Simulation summary

Crystal & Symmetry & System & lab value & Functional & Remark & Result \\
\hline
Sr2Ru4Si3Ge & Amm2 & at 7.5 GPa & - & PBEsol & - & average volume per atom 16.8 A^3/atom \\
RbHgScF6 & P312 & - & - & PBEsol & - & average volume per atom 19.2 A^3/atom \\
Pt4S3Se5 & P3m1 & +2% biaxial strain parallel to (0001) & - & rVV10 & without LO-TO splitting & highest phonon wavenumber at q = 0 (without LO–TO splitting) 282 cm-1 \\
Sr2ZnAsSb & P21/m & - & - & PBEsol & - & bulk modulus 34 GPa \\
In2Al3N5 & I-4m2 & - & - & r²SCAN & - & average volume per atom 12.3 A^3/atom \\
HgZn2SeTe2 & P2 & - & - & Stillinger-Weber (force field) & doubtful: it relaxed to a cell whose proportions differ from the given one's by over 8% & average volume per atom 26.4 A^3/atom \\
Sn3Si7 & R3m & - & - & PBEsol & - & average volume per atom 24.0 A^3/atom \\
WZrC2 & P-6 & - & - & r²SCAN & - & crystal density 10.16 g cm⁻³; mean nearest-neighbor separation 2.166 Å; cell parameter a 5.301 Å; c-axis length 6.024 Å; first-shell ⟨d⟩ at the Zr site 2.277 Å \\
half-Heusler YNiBi & - & at a pressure of 8 GPa & - & LDA & doubtful: the gap is so narrow that the bands may be inverted & CBM effective mass 0.66 m0 \\
MgCdVO4 & Cm & - & - & mTASK & - & calculated band gap Eg 1.43 eV \\
Ba2Tl2O5 & Ima2 & +1.2% biaxial strain parallel to (001) & - & r²SCAN & - & E_strain 2.301 meV/atom; ⟨σ∥⟩ (tension positive) 1.674 GPa \\
Ta4V3 & P6/mmm & - & - & r²SCAN & - & average volume per atom 16.2 A^3/atom \\
Cu2In & Fd-3m & - & - & PBEsol & - & Drude plasma energy ħω_p averaged over directions 6.406 eV; direction-averaged resistivity scaling figure of merit (ρ0λ) 12.24 10⁻¹⁶ Ω m² \\
Ni4Ag & R-3m & on the lattice of Pd4Ag & - & HISS & - & density of states N(E) averaged over approximately EF ± 0.2 eV 0.433 states/eV per atom; near-EF spin polarization -47.13 %; maximum local spin moment 1.291 μ_B \\
GaN & R3m & at a pressure of 2.5 GPa & GaN (P63mc) at ambient pressure: volume 11.52 Å³/atom (diffraction) & r²SCAN & - & average volume per atom 11.2 A^3/atom \\
post-perovskite MgGeO3 & - & +2% biaxial strain parallel to (010) & unstrained MgGeO3 (ilmenite, R-3): density 4.97 g/cm³ & r²SCAN & - & cell parameter a 2.866 Å; unit-cell parameter b 9.265 Å; c-axis length 7.069 Å; crystal density 5.129 g cm⁻³; mean nearest-neighbor separation 1.944 Å; d_min(Ge–first shell) 1.921 Å \\
Cd2Y & Fd-3m & - & - & HISS+SOC & - & density of states N(E) averaged over approximately EF ± 0.2 eV 0.548 states/eV per atom \\
Ta5V2 & R-3m & - & - & PBEsol & without LO-TO splitting & highest phonon wavenumber at q = 0 (without LO–TO splitting) 210 cm-1 \\
RbScZnBrCl5 & P1 & - & - & r²SCAN & doubtful & direction-averaged hole mass mh (harmonic mean) 4.460 m0 \\
Ca2Pt3Sn & R-3m & - & - & r²SCAN & - & cell parameter a 5.658 Å; c-axis length 12.93 Å; crystal density 10.90 g cm⁻³; mean nearest-neighbor separation 2.857 Å \\
CdAgGaSe2S & P1 & fixed MgAgGaSe2S cell & - & HSE06 & - & mean nearest-neighbor separation 2.388 Å; ⟨d⟩ from the Cd site to its 4 NNs 2.582 Å \\
SO2 & P212121 & - & SO2 (Aea2): volume 18.45 Å³/atom (143 K, diffraction) & vdW-DF-C09 & - & average volume per atom 15.1 A^3/atom \\
Ba3FeBi2O9 & P-3m1 & - & - & HSE06 & without LO-TO splitting & highest phonon wavenumber at q = 0 (without LO–TO splitting) 638 cm-1 \\
TiWPtCu & Pmmm & - & - & PBEsol & - & bulk modulus 229 GPa \\
CoPdAg2In & P3m1 & - & - & r²SCAN & - & formation enthalpy 0.07 eV per atom \\
BeHgZn3S5 & R3m & - & - & HSE06 & - & CBM effective mass 0.24 m0 \\
La2TeSeHF & Imm2 & - & - & PBEsol & - & bulk modulus 77 GPa \\
ZrSi4C5 & I-4 & - & - & HSE06 & without LO-TO splitting & highest phonon wavenumber at q = 0 (without LO–TO splitting) 823 cm-1 \\
Cd2HgSTe2 & Cm & - & - & HSE06 & - & calculated band gap Eg 0.88 eV \\
PbSbO2I & P21/m & - & - & PBEsol & - & static dielectric constant κ 24.9 \\
Ta2Sn2S7Se & P3m1 & - & - & LDA & - & density of states N(E) averaged over approximately EF ± 0.4 eV 0.317 states/eV per atom \\
CaPbSe2 & Cmmm & - & - & PBEsol & - & average volume per atom 27.0 A^3/atom \\